Bi4CuCoO8 (P-4) by r2SCAN+U -> calculated band gap 1.21 eV
MgNd<sub>2</sub>Ge<sub>2</sub> (P4/mbm) by GGA-PBE (remark: 4f levels left out) -> calculated band gap 0.00 eV
PClF4 (Cmcm) by r2SCAN+D4 -> calculated band gap 6.17 eV
WNiCsBr<sub>6</sub> (F-43m) by r2SCAN+rVV10 -> calculated band gap 0.00 eV
NbIBr<sub>3</sub> (Immm) by HSE -> calculated band gap 1.76 eV
Sn<sub>2</sub>Ni<sub>2</sub>CrNb (P6<sub>3</sub>/mmc) by r²SCAN -> calculated band gap 0.00 eV
Li2WO4-IV (C2/c) by HSE -> calculated band gap 5.25 eV; vs experimental value: Li2WO4 (R-3): optical gap 3.5 eV (indirect-transition Tauc fit, Kubelka-Munk Tauc plot)
PbBr<sub>2</sub> (P2<sub>1</sub>/m) by HSEsol -> calculated band gap 3.53 eV; vs experimental value: PbBr2 (Pnma): optical gap 3.97 eV (8 K, polarized reflectance)
Cd<sub>3</sub>Ba<sub>4</sub>O<sub>4</sub>S<sub>3</sub> (R3m) by r²SCAN -> calculated band gap 2.10 eV
CuLi<sub>2</sub>N (Cmcm) by HSE -> calculated band gap 0.63 eV
Ac<sub>2</sub>BaSi<sub>2</sub>O<sub>8</sub> (R-3m) by r²SCAN -> calculated band gap 4.97 eV
TiBaS<sub>3</sub> (Cmc2<sub>1</sub>) by GGA-PBE -> calculated band gap 0.00 eV; vs experimental value: TiBaS3 (hexagonal, P63cm): band gap 0.3 eV (approximate value)
NiTi<sub>2</sub>P<sub>2</sub> (Cmc2<sub>1</sub>) by r²SCAN -> calculated band gap 0.00 eV
Pt<sub>6</sub>CrGe (Fm-3m) by GGA-PBE -> calculated band gap 0.00 eV
VTiF<sub>8</sub> (P4/mmm) by r2SCANh -> calculated band gap 2.43 eV
OsOF<sub>3</sub> (Cc) by r²SCAN -> calculated band gap 0.90 eV
MnIrGa (P3m1) by GGA-PBE -> calculated band gap 0.00 eV
FeO (C2/c) by r2SCAN+U -> calculated band gap 1.55 eV
BiBaCsPoO<sub>6</sub> (F-43m) by HSE -> calculated band gap 0.00 eV
Al<sub>2</sub>PbSb<sub>2</sub>O<sub>7</sub> (R32) by HSE -> calculated band gap 3.80 eV
RaIBr (Pnma) by r2SCAN+rVV10 -> calculated band gap 4.14 eV
Ba<sub>2</sub>PCl (R-3m) by GW (G₀W₀@r2SCAN) -> calculated band gap 2.29 eV
Sr<sub>3</sub>Ge<sub>2</sub>O<sub>4</sub>Se<sub>3</sub> (R3m) by HSE -> calculated band gap 3.43 eV; vs experimental value: band gap 2.96 eV (trigonal)
BiCsF<sub>6</sub> (Fm-3m) by HSE -> calculated band gap 5.67 eV